In experiments on bulk CaIrO3 (post-perovskite, Cmcm), the band gap is 0.34 eV (resistivity). HSE06 gives a (001) slab of orthorhombic perovskite calcium iridate (7.9 Å thick) a calculated band gap of 0.00 eV. evGW0@PBEsol predicts that BiTeSeCl4 in P-1 has a calculated band gap of 2.65 eV.